| compound | symmetry | system | functional | theoretical E$_{g}$ [eV] | experimental value |
|---|---|---|---|---|---|
| CoCuSn$_{4}$ | P4/mmm, #123 | - | HSE12s | 0.00 | - |
| Cs$_{2}$WO$_{2}$F$_{4}$(010) surface | C2/m, #12 | film thickness 12.3 Å | MS0 | 2.80 | - |
| Ba$_{6}$Au$_{3}$As$_{2}$P | Immm, #71 | - | PBEsol | 0.51 | - |
| Ca$_{2}$Rh | Fm$\bar{3}$m, #225 | - | HSE06 | 0.00 | - |
| V$_{3}$Mo(110) surface | Cmcm, #63 | film thickness 4.9 Å | rev-vdW-DF2 | 0.00 | - |
| UPtAl | P$\bar{6}$2m, #189 | - | PBEsol+SOC | 0.00 | band gap = 0 eV (a metal, no gap) |
| RbMgAgTe$_{2}$ | - | thin film exposing the (100) face, thickness ~9 Å, Se replacing the outermost Te atoms | N12-SX | 2.02 | - |
| TaMo | C2/m, #12 | - | HSE06 | 0.00 | - |
| AgP$_{2}$F$_{12}$ | P$\bar{1}$, #2 | isolated sheet, thickness of 2 layers | HSE06+D3(BJ) | 0.00 | - |
| Sc4PtCu2Ga | R-3m | - | rev-vdW-DF2 | 0.00 | - |
| Ge$_{5}$Si(10$\bar{1}$0) surface | P$\bar{6}$2m, #189 | H-passivated thin film, t = 11.9 Å | rev-vdW-DF2 | 0.85 | - |
| RbCo$_{3}$O$_{6}$ | - | thin film exposing the (010) face, thickness ≈ 13 Å, indices referred to the ordered cell, Ir substituted for the outermost Co | PBEsol | 0.00 | - |
| CdHfF6 | Fm-3m | (001) surface, 8.4 Å film | optPBE-vdW | 5.23 | - |
| Ba4PbAt4 | - | (001) film, about 11 Å thick (on the ordered crystal's own axes), with Cl for the outermost At | PBEsol | 0.57 | - |
| Rb$_{5}$CuBi$_{2}$ | R$\bar{3}$m, #166 | - | WC | 0.15 | - |
| LiAgCuTaTe$_{4}$ | P222, #16 | - | M06-2X | 3.75 | - |
| MoPt$_{3}$Cu$_{2}$(101) surface | P4/mmm, #123 | film thickness 8.0 Å | HSE06 | 0.00 | - |
| Cu2ZnSiSe4 | P1 | - | HSE06 | 1.46 | Cu2ZnSiSe4 (wurtz-stannite, Pmn21): band gap = 2.15 eV (indirect, E perpendicular to c, extrapolated to 0 K) |
| HgZn$_{4}$S$_{3}$Te$_{2}$(010) surface | Cm, #8 | film thickness 8.1 Å | optPBE-vdW | 1.67 | - |
| potassium uranate(001) surface | I4/mmm, #139 | film thickness 19.8 Å | HSE06 | 3.95 | - |
| YbCuAs$_{2}$(100) surface | P4/nmm, #129 | film thickness 3.9 Å | HSE06 | 0.00 | - |
| GdHg | - | thin film exposing the (110) face, thickness ≈ 13 Å | HSE06 | 0.00 | - |
| Hf2ZrIn4 | P4/mbm | - | WC | 0.00 | - |
| Mo$_{5}$Ag(100) surface | P2/m, #10 | film thickness 5.3 Å | HSE06 | 0.00 | - |
| Ga$_{2}$PBi | I$\bar{4}$2d, #122 | - | HSE06 | 0.46 | - |
| Sc$_{3}$RhCo$_{2}$ | P4/mmm, #123 | - | HSE06 | 0.00 | - |
| Nb$_{2}$WGe$_{2}$ | P4/mbm, #127 | - | rev-vdW-DF2 | 0.00 | - |
| Ca$_{2}$CuNiSi$_{4}$ | Imm2, #44 | - | HSE06 | 0.00 | - |
| ScSnSbTe4 | Cm | - | HSE06 | 0.65 | - |
| MgZn3Bi2Sb2N8 | P1 | - | HSE06 | 1.59 | - |
| SrAgZnSi$_{2}$(100) surface | I$\bar{4}$m2, #119 | film thickness 8.5 Å | r2SCAN+D3(BJ) | 0.00 | - |
| Ti$_{6}$WO$_{12}$ | R$\bar{3}$, #148 | - | HSE06 | 0.00 | - |